Calculated properties

crystal & space group & case & method & remark & result & observed \\
\hline
Ca1 Mg1 Si1 & No. 62 & (1 0 0) slab & r²SCAN+rVV10 & - & ionization potential 2.1 eV & - \\
Co1 Ga1 Mn1 & No. 107 & (1 1 0) slab & r²SCAN & - & surface energy 1.6 J/m² & - \\
Ir3Zn & Imm2 & - & r²SCAN & - & volume 14 Å³ per atom & - \\
O4 Sn1 Zr1 & No. 13 & - & derived from HSE06, and from the study of self-trapping (r²SCAN, with the carrier's self-interaction removed), with any spin-orbit correction & - & calculated band gap, with any spin-orbit shift, less the depth of the self-trapped hole's level 3.36 eV & - \\
LaZn3As3 & Pnma & - & r²SCANh & - & calculated band gap 0.7 eV & - \\
Ti2Mo3Si3 & I4/m & (321) surface & r²SCAN & - & work function 4.3 eV & - \\
Sm2Ta3O8S2 & Pnnm & (120) surface & r²SCAN & may be polar & surface energy 1.2 J/m² & - \\
Ca2 Fe3 Mn1 O12 Sr2 & No. 6 & - & r²SCAN+U & - & volume 11 Å³ per atom & - \\
Ag1 Bi2 La1 & No. 129 & - & r²SCAN+rVV10 & - & volume 28 Å³ per atom & - \\
PtB26N27 & P1 & - & r²SCAN+rVV10 & - & shear modulus 91 GPa; Young's modulus 222 GPa & - \\
Ga1 Hf4 Ni1 & No. 124 & (1 0 0) slab & r²SCAN & - & surface energy 2.0 J/m² & - \\
MoAl5 & P6322 & no spin & r²SCAN & - & volume 15 Å³ per atom & MoAl5 (P6322): volume 15.43 Å³/atom (diffraction) \\
O2 Zr3 & No. 166 & - & r²SCAN+rVV10 & - & density 7.08 g/cm³; energy above competing phases 238 meV/atom; cohesive energy 6.90 eV/atom; states at Fermi level 0.41 per eV per atom & - \\
Li7 O16 W5 & No. 2 & element: O & r²SCAN+U & - & energy of a vacancy of O in a face 4.49 eV & - \\
Mn1 Ni4 & No. 65 & - & revTPSS & - & net moment 1.2 μB per atom & Ni0.8Mn0.2 (alloy): saturation moment per atom 0.43 μB (96 K, at elevated temperature, not extrapolated to 0 K, magnetization) \\
Bi2 O2 S1 & No. 58 & tungsten-for-bismuth substitution (WBi) & a hydrogen-like model (on r²SCAN's band mass) & a hydrogen-like estimate & defect's donor level by HSE06, below the conduction-band bottom 0.00 eV & - \\
Hf3 Li4 S8 & No. 166 & (11$\bar{2}$0) slab, atoms: as cut & band alignment in G0W0 (on r²SCAN's bands) & - & ionisation energy by G0W0 6.25 eV; electron affinity by G0W0 3.57 eV & - \\
X2-Sc$_{2}$SiO$_{5}$ & No. 15 & - & r²SCAN & - & density 3.51 g/cm³; energy above competing phases 15 meV/atom; cohesive energy 6.92 eV/atom & density 3.52 g/cm³ (monoclinic C2/c, single crystal) \\
BaRhSn4 & Cmcm & (010) surface & RPBE & - & surface energy 0.3 J/m² & - \\
N3 Na1 Si2 & No. 36 & - & a search for hops corrected in HSE06 (with a learned potential, which alone relaxed some or all structures) & - & migration barrier for interstitial Cu along the easiest path, by HSE06 0.83 eV & - \\
In1 La2 Si2 & No. 55 & - & r²SCAN+rVV10 & - & bulk modulus 67 GPa & - \\
As4 Ni4 Sr3 & No. 71 & - & r²SCAN+rVV10 & - & shear modulus 43 GPa; Young's modulus 110 GPa & - \\
Al2 In1 Pd8 & No. 12 & - & r²SCAN & - & bulk modulus 163 GPa & - \\
B1 Cr1 Ni1 & No. 62 & non-spin-polarized & r²SCAN & - & energy of formation -0.2 eV per atom & - \\